DFT results

compound & space group & system & theory & remark & result & observed \\
\hline
Ba₂TiO₄ (barium orthotitanate) & #139 & - & PET-OMat-S (machine-learned potential) & - & atomic volume 15.8 Å^3/atom & Ba2TiO4 (P21/c): volume = 17.61 Å³/atom (diffraction) \\
Ta₂O₅ (tantalum pentoxide) & #59 & at 6 GPa & HSE06@PBE & - & computed min. direct gap 4.544 eV & Ta2O5 (Amm2) at ambient pressure: band gap = 4.0 eV (powder, diffuse reflectance) \\
ZnSiN2 & R3m & +1.5% biaxial strain in the (0001) plane & GW (G0W0 from PBE) & - & computed energy gap 1.58 eV & - \\
ordered AlP₀.₂₅As₀.₇₅ & #25 & - & GW (G0W0 from PBE) & - & computed energy gap 1.95 eV & - \\
W₂Fe₄ZnSn & #166 & no spin & PBE & - & unit cell dimension a 4.177 Å; c lattice constant 21.10 Å; D_calc 12.12 g/cc; ⟨d_NN⟩ 2.507 Å & - \\
InGa₂AlO₆ & #146 & - & GW (G0W0 from PBE) & - & computed energy gap 4.42 eV & - \\
hexagonal Ni₂In & #194 & - & LDA & - & density of states within about 0.2 eV of the Fermi energy 0.657 states/eV per atom & - \\
BiAlN₂ & #123 & - & PBEsol & - & D_calc 8.263 g/cc; ⟨d_NN⟩ 2.354 Å; unit cell dimension a 3.357 Å; c lattice constant 4.708 Å; Bi-site bond length averaged over the 6 nearest neighbours 2.367 Å & - \\
BiTeCl & - & sheet, +0.8% uniaxial strain along a shortest lattice vector & PBEsol & without LO-TO splitting & highest-frequency Γ mode without LO–TO splitting 191 cm-1 & - \\
Ba₄Ta₂O₉ & #176 & - & PBEsol & without LO-TO splitting & highest-frequency Γ mode without LO–TO splitting 789 cm-1 & - \\
Fe2CoPt2 & I4mm & - & r²SCAN & - & magnetization M 1.81 Bohr magnetons per atom & - \\
Co₅Pd₃ & #187 & +1% uniaxial strain along [0001] & MACE-MPA-0 (machine-learned potential) & - & atomic volume 12.9 Å^3/atom & - \\